Simulation summary

orthorhombic C1 Sn7 (Pmm2), +0.75% uniaxial strain along [001] | hybrid DFT (HSE06) | computed energy gap 0.00 eV
hexagonal close-packed Ti, +2.4% biaxial strain in the (10-10) plane | DFT-PBEsol | volume per atom 17.2 Å^3/atom; vs lab value: unstrained Ti (P63/mmc): volume = 17.66 Å³/atom (diffraction)
monoclinic Al4 O8 Sn1 (C2/m) | hybrid DFT (HSE06) | computed energy gap 5.46 eV
r-BN, -2% uniaxial strain along [11-20] | r2SCAN+rVV10 | strain-induced change in total energy 10.25 meV per atom | σ (uniaxial, tension positive) -18.66 GPa
orthorhombic C4 Hf1 Ta2 W1 (Pmm2) | PET-OMAD-S (machine-learned potential) | G_Hill 141.5 GPa | aggregate Young's modulus Y (VRH) 366.3 GPa | Poisson's ratio (Hill) 0.294 | polycrystalline longitudinal elastic wave velocity v_l 5.778 km s⁻¹ | transverse acoustic velocity v_T in polycrystalline form 3.121 km s⁻¹ | θ_D from elastic constants 465.9 K
rhombohedral Mo2 V3 (R3̄m) | hybrid DFT (HSE06) | computed energy gap 0.00 eV
trigonal C4 Mo2 Si1 Ti1 (P3m1) | vdW-DF-C09 | DOS within ~0.2 eV of E_F 0.255 states/eV per atom
infinite-layer SrCuO₂ (P4/mmm) | HSEsol | DOS within ~0.2 eV of E_F 0.136 states/eV per atom
tetragonal Ag2 I4 Li1 Na1 (I4̄2m) | DD-RSH-CAM | computed energy gap 4.79 eV
tetragonal Al2 Ga1 P2 Sb1 (I4̄m2), -1.2% uniaxial strain along [001] | PET-MAD-S 1.6+D3(BJ) (machine-learned potential) | strain-induced change in total energy 0.800 meV per atom | σ (uniaxial, tension positive) -0.879 GPa
Pd5SnSe2 (I4/mmm) | rVV10 | volume per atom 19.0 Å^3/atom
trigonal O6 Pb1 Re2 (P3̄1m) | DFT (LDA) | DOS within ~0.2 eV of E_F 0.753 states/eV per atom | spin polarization ratio near the Fermi energy -24.38 % | maximum atom-resolved spin moment 0.323 μB
monoclinic Al1 Ga1 In2 S4 (Cm), -0.5% biaxial strain in the (010) plane | DD-r2SCANH | computed energy gap 1.71 eV
orthorhombic Bi1 Cd1 Sb1 Sn1 (I2₁2₁2₁) | PET-OMAD-S (machine-learned potential) | G_Hill 13.99 GPa | aggregate Young's modulus Y (VRH) 37.37 GPa | Poisson's ratio (Hill) 0.335 | polycrystalline longitudinal elastic wave velocity v_l 2.937 km s⁻¹ | transverse acoustic velocity v_T in polycrystalline form 1.462 km s⁻¹ | θ_D from elastic constants 148.4 K
rhombohedral Ag2 Mo1 (R3̄m) | DFT-PBEsol | volume per atom 16.1 Å^3/atom
orthorhombic Al2 S1 Se2 (Imm2) | DFT-PBEsol | effective mass of electrons 0.37 mₑ